| crystal | space group | case | measured | functional | shear modulus of elasticity [GPa] | Young's modulus (Y) [GPa] |
|---|---|---|---|---|---|---|
| Al₄Nb₃O₁₃F | P3 | - | - | r2SCAN | 104 | 267 |
| Sc₂Ti₂N₃ | C2/m | - | - | r2SCAN | 138 | 332 |
| Ba₃Ir₂O₉ | R-3c | - | - | r2SCAN | 32 | 85 |
| FeRuO₄ | I4₁md | - | - | r2SCAN+U | 89 | 235 |
| Co₂Pd₅TlAs₂ | I4/mmm | - | - | r2SCAN | 50 | 133 |
| Pd3Te2 | Cmcm | - | - | r2SCAN | 28 | 77 |
| Mn3Ni2Be20Al5 | Imm2 | - | - | r2SCAN | 147.7 | 323 |
| FePdSb₂ | P-3m1 | - | - | r2SCAN+rVV10 | 37 | 99 |
| Mn2O3 | C2/c | - | - | r2SCAN+U | 73 | 193 |
| LiPd₇ | Fm-3m | - | - | r2SCAN | 58 | 156 |
| Fe₂AlVO₆ | R3 | - | - | r2SCAN+U | 98 | 256 |
| ZrTiMn4 | F-43m | - | - | PBEsol | 55 | 152 |
| Fe₁₁Ni₉Si₁₂ | Amm2 | - | - | r2SCAN | 78 | 205 |
| KBaFe₃CoAs₄ | Ccc2 | - | - | r2SCAN | 31 | 78 |
| CaSc₂O₄ | Pnma | - | - | r2SCAN+rVV10 | 94 | 236 |
| LiCu₂FeAl₂O₆ | R-3m | - | - | r2SCAN+U | 72 | 188 |
| PrH₃ | C2/m | - | - | PBEsol | 49 | 125 |
| Ni2RhPd2 | R-3m | - | - | r2SCAN | 89 | 233 |
| Ti₅Mn₄ | I4/mmm | - | - | r2SCAN | 43 | 111 |
| Mg₇Zn₂Fe₂₁O₃₉N | Cm | - | - | r2SCAN | 73 | 192 |
| Sn2Ge | C2/m | - | - | r2SCAN | 31 | 78 |
| ScCr₂Nb₃N₆ | P6₃/mcm | - | - | r2SCAN | 203.5 | 496 |
| MnFeAl3Si | P42/mnm | no spin | - | r2SCAN | 136 | 324 |
| FeSi | P2₁/c | - | FeSi (P213): shear modulus 116.5 GPa (ultrasonic interferometry with synchrotron X-rays), Young's modulus 310 GPa | r2SCAN | 119 | 296 |
| CuHgO2 | C2/m | - | - | r2SCAN+U | 20 | 55 |
| HfZr₈Os₃B₁₂ | Pmm2 | - | - | r2SCAN | 185.1 | 441 |
| SbB2O2F5 | P-1 | - | - | r2SCAN | 8 | 21 |
| V₃O₄ | I4₁md | - | - | r2SCAN+U | 62 | 167 |
| Sc₃Co₂Pd₄Sn₃ | I4/mmm | - | - | r2SCAN | 47 | 126 |
| VAl₃C₃ | R3m | - | - | PBEsol | 64 | 170 |
| MnBe₃ | P4/mmm | - | - | r2SCAN | 120 | 272 |
| ZrTi₂Fe₂Rh₃Sn₃ | P3m1 | - | - | r2SCAN | 70 | 183 |